[r2SCAN] NbWSi (space group Fmmm), on the lattice of HfWSi: DOS within ~0.2 eV of EF = 0.775 states/eV per atom, Drude plasma energy ħω_p averaged over directions = 4.108 eV, direction-averaged ρλ = 11.85 10⁻¹⁶ Ω m²
[PBEsol] Pt₆YB₂ (space group P6/mmm): DOS within ~0.2 eV of EF = 0.290 states/eV per atom, G_VRH = 53.99 GPa, polycrystalline Young's modulus (Hill) = 148.7 GPa, elastic stiffness constant C11 = 312.2 GPa, elastic stiffness constant C12 = 153.8 GPa, elastic stiffness constant C13 = 113.8 GPa
[r2SCAN] L21 AlCo₂V: DOS within ~0.2 eV of EF = 0.304 states/eV per atom, avg. Fermi velocity vF = 3.292 10⁵ m/s, spin polarisation in the vicinity of the Fermi level = 98.32 %, maximum spin magnetic moment on a single atom = 1.116 μB [measured: ordered moment 0.92 μB (for Co)]
[TM] NbV₂C₂ (space group C2/c): DOS within ~0.2 eV of EF = 0.540 states/eV per atom
[HSE06] K₃O₄F (space group I4/mmm): DOS within ~0.2 eV of EF = 0.912 states/eV per atom
[LDA] Nb₂Ta₃CN₄ (space group P3m1): DOS within ~0.2 eV of EF = 0.293 states/eV per atom
[HSE06] W₂HfC₂ (space group Immm): DOS within ~0.2 eV of EF = 0.426 states/eV per atom
[r2SCAN] MoHf (space group Cmme): DOS within ~0.2 eV of EF = 0.978 states/eV per atom, avg. Fermi velocity vF = 3.929 10⁵ m/s
[PBEsol] Al₂Zn₄Mg (space group C2/m) (remark: doubtful): DOS within ~0.2 eV of EF = 0.316 states/eV per atom
[PBEsol] Ni₂Zr₂Ca (space group I4/mmm): DOS within ~0.2 eV of EF = 0.568 states/eV per atom, G_VRH = 36.17 GPa, polycrystalline Young's modulus (Hill) = 96.02 GPa, elastic stiffness constant C11 = 160.7 GPa, elastic stiffness constant C12 = 60.61 GPa, elastic stiffness constant C13 = 75.27 GPa
[LDA] AuZrCl₆ (space group P-1): DOS within ~0.2 eV of EF = 0.564 states/eV per atom
[LDA] AlGa₂Mn₃ (space group Cmmm): DOS within ~0.2 eV of EF = 0.549 states/eV per atom, spin polarisation in the vicinity of the Fermi level = -29.63 %, maximum spin magnetic moment on a single atom = 2.385 μB
[HSEsol+SOC] NbTi₂ (space group Cmcm) (remark: doubtful: the k-mesh, or the interpolation on it, may be too coarse): DOS within ~0.2 eV of EF = 0.774 states/eV per atom
[MS-PBEl] ZnSr₄ (space group I4/mmm): DOS within ~0.2 eV of EF = 0.922 states/eV per atom
[PBEsol] AlCoTa (space group Imma): DOS within ~0.2 eV of EF = 1.164 states/eV per atom, G_VRH = 113.0 GPa, polycrystalline Young's modulus (Hill) = 287.5 GPa, Poisson's ratio (Hill) = 0.272, isotropic aggregate VP = 5.753 km/s, polycrystalline shear wave velocity = 3.217 km/s
[r2SCAN] KGeO₃ (space group P4mm), constrained to the KSnO₃ lattice (remark: doubtful: the average over energy may be far from the value at the Fermi level itself, and can even change the other way): DOS within ~0.2 eV of EF = 1.740 states/eV per atom